Computed values

GaInMnS₄ (space group #156) / r²SCAN+U+rVV10 / V/N: 21.7 Å³ per atom
P₁₄Tb₁₅ (space group #87) / r²SCAN / V/N: 23.7 Å³ per atom
Ba₄GeSe₂ (space group #122), NM calculation / r²SCAN / V/N: 36.0 Å³ per atom
KNbO2 (space group R-3m) / r²SCAN / V/N: 12.9 Å³ per atom
Mn₂N₃Ti (space group #139) / r²SCAN / V/N: 9.4 Å³ per atom
Sb₃Zr₄ (space group #220) / r²SCAN+rVV10 / V/N: 22.8 Å³ per atom
Ta₂TlZr (space group #129) / r²SCAN / V/N: 21.5 Å³ per atom
F₆Mg₂Pd (space group #136) / r²SCAN / V/N: 11.9 Å³ per atom
OZr₃ (space group #182) / r²SCAN / V/N: 18.0 Å³ per atom [measured: OZr3 (R-3c): volume = 17.83 Å³/atom (diffraction)]
Mo₂ReSi₆ (space group #139) / r²SCAN / V/N: 13.2 Å³ per atom
Al₂O₆Te (space group #60) / r²SCAN / V/N: 9.5 Å³ per atom
Ga2AlRhO6 (space group P21/m) / HSE / V/N: 10.4 Å³ per atom
Co₂O₁₂Te₃ (space group #35) / r²SCAN / V/N: 11.3 Å³ per atom
B₂O₆S (space group #12) / r²SCAN+rVV10 / V/N: 13.4 Å³ per atom
FeNi₃ (space group #65) / r²SCAN / V/N: 10.9 Å³ per atom [measured: FeNi3 (Pm-3m): volume = 11.14 Å³/atom (diffraction)]
In2Te5(I) (space group Cc) / r²SCAN+rVV10 / V/N: 35.1 Å³ per atom [measured: In2Te5 (C2/c): volume = 35.19 Å³/atom (diffraction)]
AlB2-type magnesium diboride (space group #191) / r²SCAN+rVV10 / V/N: 9.5 Å³ per atom [measured: volume = 9.68 Å³/atom (diffraction)]
CO2 (space group Pa-3) / r²SCAN / V/N: 14.5 Å³ per atom [measured: volume = 14.82 Å³/atom (150 K, diffraction)]
TaNb2GeC2 (space group P63/mmc), no spin / r²SCAN / V/N: 13.2 Å³ per atom
OS₂Y₂ (space group #62) / r²SCAN / V/N: 20.0 Å³ per atom [measured: OS2Y2 (P21/c): volume = 19.20 Å³/atom (293 K, diffraction)]
As₂Ca₇Si₂ (space group #227) / r²SCAN+rVV10 / V/N: 31.2 Å³ per atom
La₂MgSe₃Te (space group #62) / r²SCAN / V/N: 33.3 Å³ per atom
COZr₂ (space group #123) / r²SCAN / V/N: 12.5 Å³ per atom
Li₄MgN₆Zr₃ (space group #166) / r²SCAN / V/N: 10.5 Å³ per atom
BiMg₂Pd₂Pt (space group #129) / r²SCAN / V/N: 18.3 Å³ per atom
thallous tungstate (space group #2) / r²SCAN+rVV10 / V/N: 16.7 Å³ per atom
monoclinic STa₆ / r²SCAN / V/N: 17.5 Å³ per atom [measured: volume = 17.44 Å³/atom (diffraction)]
Ge11Si6 (space group R-3m) / HSE / V/N: 25.1 Å³ per atom
Ge₈Mn₉Pd₁₀ (space group #8) / r²SCAN / V/N: 15.1 Å³ per atom
O₄TiV (space group #113) / r²SCAN+U / V/N: 10.1 Å³ per atom
B₆MoO₁₂ (space group #148) / r²SCAN / V/N: 10.6 Å³ per atom
dysprosium digermanate (space group #92) / GGA-PBEsol / V/N: 13.0 Å³ per atom